Calculated properties

Formula; Space group; System; Theory; Remark; Result; lab value
PtVHf2(110) surface; P4/mmm; 4.6-Å-thick slab; vdW-DF2; -; average DOS within approximately ±0.2 eV of the Fermi level 1.251 states/eV per atom; -
Al2Fe3Ge(10-10) surface; P6_3/mmc; 8.4-Å-thick slab; hybrid DFT (HSE06); -; "average DOS within approximately ±0.2 eV of the Fermi level 0.296 states/eV per atom; spin polarization around the Fermi energy -18.74 %; largest atomic spin magnetic moment 2.839 Bohr magnetons"; -
MoTa5N6; P-6; -; DFT (r2SCAN); -; average DOS within approximately ±0.4 eV of the Fermi level 0.283 states/eV per atom; -
InZnSc; P-62m; -; DFT-PBEsol; -; "average DOS within approximately ±0.2 eV of the Fermi level 0.728 states/eV per atom; G_VRH 41.26 GPa; Hill Young's modulus EH 105.5 GPa; elastic stiffness c11 140.6 GPa; elastic stiffness c12 38.01 GPa; elastic stiffness c13 66.90 GPa"; -
NbAlO4; C2/c; neutral H interstitial (H_i), 24-site supercell; DFT (r2SCAN); -; "theoretical largest energy gap near the Fermi level 2.832 eV; theoretical energy gap between occupied and unoccupied states 0.125 eV"; -
monoclinic CoGeO3; -; -; DFT (r2SCAN); -; "unit-cell edge length a 9.678 Å; b-axis lattice constant 9.022 Å; c lattice constant 5.144 Å"; a = 9.662, b = 8.993, c = 5.17 Å (monoclinic pyroxene, 300 K, powder XRD, on the paper's own axes)
NbRb3S2Te2; Fmm2; -; DFT (r2SCAN); -; bulk modulus K 14 GPa; -
Cd4SeTe3; Pm; -; DFT (r2SCAN); -; "unit-cell edge length a 7.900 Å; b-axis lattice constant 4.565 Å; c lattice constant 15.13 Å"; -
CaFe2BiO6; R3; -; N12; -; "average DOS within approximately ±0.4 eV of the Fermi level 0.600 states/eV per atom; spin polarization around the Fermi energy -54.82 %; largest atomic spin magnetic moment 2.621 Bohr magnetons"; -
Te4AsP3S2; Cm; -; PET-OMAD-S+D3(BJ) (machine-learned potential); doubtful: it relaxed to a cell whose proportions differ from the given one's by over 8%; "G_VRH 26.33 GPa; Hill Young's modulus EH 66.65 GPa; maximum zone-centre vibrational frequency of the computational cell 308.1 cm^-1; excess enthalpy over a mechanical mixture of R-3m Te2As2S and R-3m Te2P2S 6.602 meV atom⁻¹; ν_VRH 0.266"; -
Y2C3N6; C2/m; substitutional Er on the Y site (Er_Y), x_Er = 25%; DFT (r2SCAN); -; "net spin magnetization integrated over the cell 3 Bohr magnetons; largest atomic spin magnetic moment 2.953 Bohr magnetons"; -
ZnKP; -; (11-20)-oriented film, thickness ≈ 10 Å, indices referred to the ordered cell, Rb substituted for the outermost K; HISS; -; theoretical Eg (direct) 2.027 eV; -
CrB-type TaB(100) surface; -; 6.5-Å-thick slab; DFT (r2SCAN); -; average DOS within approximately ±0.2 eV of the Fermi level 0.650 states/eV per atom; -
Co2Fe3Mn6Ge; Cmmm; -; PET-OMat-S (machine-learned potential); -; "S-wave velocity of the polycrystalline material 3.222 km s⁻¹; Debye temperature ΘD from the average sound velocity 467.9 K"; -
ordered Mg0.5Cd0.25Zn0.25O(010) surface; Cm; 6.7-Å-thick slab; DFT (r2SCAN); -; ionisation energy 5.84 eV; -
ordered In0.4Ga0.2Al0.4N; I-4m2; neutral N vacancy (V_N) (next to 2 Al and 2 In), 50-site supercell; hybrid DFT (HSE06); -; "theoretical largest energy gap near the Fermi level 2.464 eV; theoretical energy gap between occupied and unoccupied states 0.000 eV"; -
Ni3Fe2Mn5(110) surface; Cmmm; 9.3-Å-thick slab; DFT (r2SCAN); doubtful: this method may have relaxed the cell to another structure than the given one; γ_surf 2.31 J/m2; -
Cs4Te5Se; Cm; -; DFT (r2SCAN); -; "hole conductivity effective mass (directional harmonic mean) 2.182 m_0; excess enthalpy over a mechanical mixture of Cmc21 Cs2Te3 and Cmc21 Cs2Se3 23.71 meV atom⁻¹"; -
cristobalite-type GeO2(100) surface; P4_12_12; 12.5-Å-thick slab; hybrid DFT (HSE06); -; γ_surf 0.59 J/m2; -
AlAuAg4Cu3; Cm; -; SG4; doubtful: it includes the strain energy of another functional's geometry; formation energy from the elements -0.02 eV per atom; -
GaAlZnSiAs4; I-4; -; rSCAN; -; formation energy from the elements -0.41 eV per atom; -
Al12Si; Im-3; -; r2SCAN+D3(BJ); -; theoretical bandgap 0.00 eV; -
Bi2Ca3NaH(100) surface; Immm; 9.2-Å-thick slab; HISS+SOC; -; theoretical Eg (direct) 0.345 eV; -
rhombohedral perovskite CuLaO3; -; substitutional In on the Cu site (In_Cu), 1/8 substitution; DFT (r2SCAN); -; average DOS within approximately ±0.4 eV of the Fermi level 0.257 states/eV per atom; -